| compound | space group | system | theory | remark | result | lab value |
|---|---|---|---|---|---|---|
| monoclinic Mn4HgS4Te | Cm | - | r²SCAN | - | mean distance from the Mn site to its 4 nearest neighbours 2.490 Å | - |
| trigonal TiNbC | P-3m1 | P-3m1 ordered phase, 25% dissimilar pairs | PET-OMat-S (machine-learned potential) | - | volume 14 Å³ per atom | - |
| SnMoS4 | - | isolated sheet, in-plane ε_xx = ε_yy = +1.6% | PBEsol+DMFT | - | largest lasting moment of a d shell in the paramagnet 0.111 μB; largest instantaneous moment of a d shell 1.773 μB | - |
| monoclinic CH3Cl | P21/c | at a pressure of 4 GPa | rev-vdW-DF2 | - | volume 10 Å³ per atom | - |
| trigonal Cd2ZnS2Te | P3m1 | - | Stillinger-Weber (force field) | - | lowest optical phonon at the zone centre (negative if imaginary) 61.77 cm⁻¹ | - |
| ilmenite NiTiO3 | - | - | RPA@r2SCAN | not the ground state | energy of formation -2.4 eV per atom | formation enthalpy -1202 kJ/mol (298 K, Kubaschewski's thermochemical tables) |
| orthorhombic TaW2Ga | Ama2 | in the unit cell of TaW2Sn | PBEsol | - | density of states within about 0.2 eV of the Fermi level 0.455 states/eV per atom | - |
| KRb5Ag2Br4 | C2/m | - | PET-MAD-S 1.6 (machine-learned potential) | - | volume 42 Å³ per atom | - |
| ZrSiTe | - | isolated sheet, uniaxial Δa/a_0 = +3% at fixed transverse dimensions, with a the shortest lattice vector | HSE03 | - | work function 5.2 eV | - |
| MnCoSi | P-62m | - | PBEsol | - | energy of formation -0.5 eV per atom | - |
| cubic FeIr3 | Pm-3m | - | PET-OMat-S (machine-learned potential) | - | volume 14 Å³ per atom | - |
| cubic Ti2CoMg | F-43m | in the unit cell of Mn2CoMg | PBEsol | - | density of states within about 0.2 eV of the Fermi level 1.085 states/eV per atom; mean Fermi velocity 1.997 10⁵ m/s; spin polarisation near the Fermi level 71.30 %; largest spin moment on one atom 0.738 μB | - |